compound	space group	case	functional	remark	total magnetic moment per atom [Bohr magnetons per atom]	measured
CaFeO6PbSr	F-43m, No. 216	-	MS2	-	0.34	-
AsCrNi	P-62m, No. 189	-	PBE	-	1.00	net moment = 0.37 μB/atom (at 4.2 K, from magnetisation, by an Arrott plot, on a polycrystal)
PdNi9Al2	P4/mmm	-2% biaxial strain in the (001) plane	LDA	doubtful	0.20	-
Fe2GeO4	Fd-3m, No. 227	+0.75% equibiaxial strain in (111)	PBEsol	-	1.14	-
SbSnV	Fddd, No. 70	-	PBE	-	0.00	-
Hf2N3V	P21/m, No. 11	FM state	PBEsol	-	0.16	-
Co3NiTe4	P2/m, No. 10	in the Co3PdTe4 lattice	PBE	-	0.19	-
LiNaNi2O4	C2/m, No. 12	-	PBE	-	0.25	-